DFT results

## low cristobalite (SiO2), -1% (100) biaxial strain
PW91 results
average volume per atom: 13.3 Å^3/atom
experimental value: unstrained SiO2 (P41212): volume 14.27 Å³/atom (diffraction)

## Cu12As4S13 (I-43m), +2% biaxial strain in the (001) plane
DFT-PBEsol results
average volume per atom: 17.7 Å^3/atom
experimental value: unstrained Cu12As4S13 (I-43m): volume 18.24 Å³/atom (diffraction)

## ordered AlP0.2As0.4Sb0.4 (Cm, monoclinic)
PET-MAD-S 1.6 (machine-learned potential) results
average volume per atom: 24.9 Å^3/atom

## ZnSnO3 (C2/m, monoclinic)
PBE+D3(BJ) results
average volume per atom: 13.6 Å^3/atom